Task: estimate the r²SCAN result for Mg₄PdAl in I422, tetragonal.
Answer: lowest optical phonon at the zone centre (negative if imaginary) 114.9 cm⁻¹

Q: What does r²SCAN give for OsPt₂ in P-3m1, trigonal?
A: The computed band gap is 0.00 eV.

Q: What does vdW-DF2 give for CsLuRuH6 in F-43m?
A: The computed band gap is 1.91 eV.

Q: What does PBEsol give for Cs₄GaI₅ in I4, tetragonal (remark: doubtful)?
A: The mean electron mass is 0.73 electron masses.

Task: estimate the r²SCAN result for Ba₂Y₂AgAuSe₂Te₄ in Amm2, orthorhombic (remark: without LO-TO splitting).
Answer: top optical phonon 168 cm⁻¹

Task: estimate the HSE06 result for Al₂PTaO₈ in Cmmm, orthorhombic.
Answer: computed band gap 3.12 eV

Task: estimate the PBEsol result for LaYV2O8 in I-4.
Answer: mean electronic relative permittivity 5.029, long-wavelength refractive index (mean over directions) 2.243 and birefringence (extraordinary less ordinary index) -0.086

Task: estimate the PBEsol result for AsTe in I4/mmm, tetragonal.
Answer: lowest optical phonon at the zone centre (negative if imaginary) 78.19 cm⁻¹

Task: estimate the PBEsol+U+SOC result for Ca₂VO₃ in Immm, orthorhombic.
Answer: largest spin moment on one atom 2.575 μB and largest orbital moment on one atom, in size 0.043 μB

Q: What does r²SCAN give for Zr₂TiNb₆ in Fmmm, orthorhombic?
A: The longest distance from Ti to its first shell of neighbours is 3.318 Å.

Q: What does HISS give for FeCo₃Pt₂ in P2/m, monoclinic (remark: doubtful: it relaxed to a cell whose proportions differ from the given one's by over 8%)?
A: The net moment is 1.86 μB per atom.

Task: estimate the AM05 result for Mo in Im-3m.
Answer: volume 15.2 Å³ per atom
When it is measured, the volume is 15.59 Å³/atom (diffraction).

Q: What does HSE06 give for PdCu₄ in I4/m, tetragonal (+0.75% uniaxial strain along [001])?
A: The density of states within about 0.2 eV of the Fermi level is 0.245 states/eV per atom, the energy relative to the unstrained cell is 0.186 meV/atom and the uniaxial stress, positive in tension is 0.515 GPa.

Task: estimate the G0W0+BSE result for H₄GeNCl₃ in R3, rhombohedral.
Answer: binding energy of the lowest direct exciton 0.652 eV, energy of the lowest bright exciton 4.409 eV and refractive index at 589 nm with excitons 1.837

Q: What does r²SCAN give for CuIn in P6₃/mmc, hexagonal (+3% uniaxial strain along [1-100]) (remark: doubtful: the k-mesh, or the interpolation on it, may be too coarse)?
A: The lattice constant c is 4.904 Å and the shortest distance from Cu to its first shell of neighbours is 2.452 Å.

Task: estimate the HSE06 result for SrMgO2 in P3121 (on the lattice of BaMgO2).
Answer: computed smallest direct gap 4.433 eV

Task: estimate the r²SCAN result for Ba2CaScSb2 in P-4m2.
Answer: density of states within about 0.2 eV of the Fermi level 1.290 states/eV per atom

Q: What does vdW-DF2 give for Ru₂Pt in P-62m, hexagonal?
A: The density of states within about 0.2 eV of the Fermi level is 1.452 states/eV per atom.

Task: estimate the PBEsol result for TlGaCl₂F₄ in C2/m, monoclinic (remark: doubtful).
Answer: static permittivity 11.2

Task: estimate the r²SCAN result for CaGe₂Zn₂ in I4/mmm, tetragonal.
Answer: energy of formation -0.37 eV per atom

Q: What does MS2 give for Ge₂Si in I4₁/amd, tetragonal (+1% biaxial strain in the (110) plane)?
A: The energy relative to the unstrained cell is 2.117 meV/atom and the mean in-plane stress, positive in tension is 1.518 GPa.

Task: estimate the rMGGAC result for BeCdHgTe₃ in P3m1, trigonal.
Answer: mean electron mass 0.16 electron masses

Q: What does PBEsol give for NbMoRh₂Pt₂Zn₂ in C222, orthorhombic?
A: The density of states within about 0.2 eV of the Fermi level is 0.678 states/eV per atom, the shear modulus (Hill average) is 82.33 GPa, the Young's modulus (Hill average) is 222.0 GPa, the Poisson's ratio (Hill average) is 0.348, the longitudinal speed of sound in a polycrystal is 5.176 km/s and the transverse speed of sound in a polycrystal is 2.497 km/s.

Task: estimate the LDA result for SrCaMgPSb in Cmc21.
Answer: hole mass (harmonic mean over directions) 0.448 m_e

Q: What does PET-OMat-S+D3(BJ) (machine-learned potential) give for BeZn₂S₃ in R3m, rhombohedral?
A: The energy of formation is -0.92 eV per atom.

Task: estimate the rVV10 result for HfSnS₂Se₂ in P-1, triclinic.
Answer: volume 25.1 Å³ per atom

Task: estimate the HSE06 result for CuInSb in P2₁/m, monoclinic (remark: doubtful: it includes the strain energy of another functional's geometry).
Answer: energy of formation 0.04 eV per atom

Task: estimate the PBEsol+DMFT result for C11b Zr₂Pd (+3% shear strain between [110] and [001]).
Answer: computed band gap 0.00 eV

Task: estimate the SOGGA11-X result for CuCOBr in Pmn2₁, orthorhombic.
Answer: computed band gap 5.67 eV

Task: estimate the r²SCAN result for CaCo₂Si₂ in I4/mmm, tetragonal (+3% uniaxial strain along [110]).
Answer: lowest optical phonon at the zone centre (negative if imaginary) 198.0 cm⁻¹

Q: What does PBEsol give for Ni₂AuPb in Fm-3m, cubic?
A: The volume is 15.0 Å³ per atom.

Task: estimate the PBEsol result for Sr₄ZnCuO₆ in C2/m, monoclinic.
Answer: lowest optical phonon at the zone centre (negative if imaginary) 99.42 cm⁻¹